Computed values

[PBEsol] Ta-Ti-Mo-Co compound TaTi2MoCo2 (space group Fmm2): bulk elastic modulus = 209 GPa
[PBEsol] lanthanum lutetium cobalt silicide LaLuCo2Si2 (space group Imma): average volume per atom = 17.7 Å^3/atom
[r2SCAN] Sr2Al3Zn (space group R-3m): heat of formation = -0.26 eV per atom
[PET-MAD-S 1.6 (machine-learned potential)] Al-Nb compound AlNb4 (space group I4/m), on the lattice of AlW4 (remark: without LO-TO splitting): highest-frequency Γ mode without LO–TO splitting = 336 cm⁻¹
[r2SCAN+D3(BJ)] RhBaO6I (space group P312), +6.75% shear strain between [11-20] and [0001] (remark: without LO-TO splitting): highest-frequency Γ mode without LO–TO splitting = 683 cm⁻¹
[PBEsol] PbV2O6 (space group P-31m): C33 = 113.1 GPa, C44 = 37.92 GPa, Poisson's ratio (Hill) = 0.336, polycrystalline longitudinal sound velocity = 5.122 km/s, polycrystalline transverse sound velocity = 2.544 km/s, θ_D from the mean sound velocity = 366.4 K
[LC-ωPBE] GeO2 (space group I41/amd): calculated minimum direct energy gap = 10.85 eV [experiment: GeO2 (rutile, P42/mnm): band gap 4.68 eV (10 K, optical absorption)]
[revPBE0] Cd3ZnSe2Te2 (space group Cmm2): calculated minimum direct energy gap = 2.134 eV
[PBEsol] cadmium zinc oxide Cd3ZnO4 (space group P-43m), +1% biaxial strain in the (110) plane, other dimensions held: energy relative to the unstrained structure = 2.253 meV/atom, average in-plane stress (tensile positive) = 2.382 GPa
[HSE06] Ni4SnSiO8 (space group F-43m), at 2 GPa: average volume per atom = 10.1 Å^3/atom
[PBEsol] calcium magnesium selenide CaMg5Se6 (space group C2/m), +1% biaxial strain in the (100) plane: static dielectric constant κ = 18.5
[HSE06] cobalt gallium selenide CoGa2Se4 (space group I-42m), on the lattice of MnGa2Se4: magnetic moment per atom = 0.00 μB/atom
[r2SCAN+rVV10] tin oxide Sn3O4 (space group P21/c), -1% uniaxial strain along [001]: lattice constant a = 8.169 angstrom, b lattice parameter = 4.878 angstrom, c = 5.691 angstrom, ρ = 6.180 g cm⁻³, nearest-neighbor distance averaged over all atoms = 2.063 angstrom, shortest O nearest-neighbour distance = 2.058 angstrom
[RPA@r2SCAN] TaV3Pt4 (space group I4/mmm): formation energy referenced to the P4/mmm phases of VPt and TaPt = 0.789 meV/atom
[LDA] Cr-Rh compound Cr3Rh (space group Pm-3m): average volume per atom = 11.7 Å^3/atom
[PBEsol] Sr-Ru-Ga compound SrRu3Ga2 (space group P6/mmm): polycrystalline transverse sound velocity = 2.578 km/s, θ_D from the mean sound velocity = 332.6 K
[HSE06] molybdenum phosphide MoP (space group P63/mmc) (remark: without LO-TO splitting): highest-frequency Γ mode without LO–TO splitting = 466 cm⁻¹ [experiment: MoP (P-6m2): highest zone-centre phonon 409 cm⁻¹ (single crystal, Raman at room temperature)]
[PET-OMat-S (machine-learned potential)] In7P2As2Sb3 (space group R3m), +2.4% uniaxial strain along [0001]: lowest optical phonon frequency at Γ (imaginary shown as negative) = 22.34 cm⁻¹
[r2SCAN] D019 Al3Ti: ρ = 3.435 g cm⁻³, nearest-neighbor distance averaged over all atoms = 2.760 angstrom, lattice constant a = 5.536 angstrom, c = 4.692 angstrom, d_min(Al–any atom) = 2.757 angstrom [experiment: Al3Ti (I4/mmm): density 3.4 g/cm³]
[SevenNet-0 (machine-learned potential)] Rh-Au-Ag compound RhAuAg4 (space group Pmmm): average volume per atom = 17.5 Å^3/atom
[rVV10] manganese nickel oxide MnNi2O6 (space group P-31m): bulk elastic modulus = 76 GPa
[PBEsol+D3] calcium lead fluoride CaPbF6 (space group R-3) (remark: doubtful: it relaxed to a cell whose proportions differ from the given one's by over 8%): heat of formation = -2.77 eV per atom
[PBEsol] Au4CuAl (space group Cmmm): DOS near E_F (about ±0.2 eV) = 0.310 states/eV per atom, direction-averaged Drude plasma frequency = 7.740 eV, product of resistivity and electron mean free path, averaged over directions = 9.106 10⁻¹⁶ Ω m²
[MS0] CaLa2O4 (space group Fd-3m): hole conductivity effective mass (directional harmonic mean) = 2.498 m_e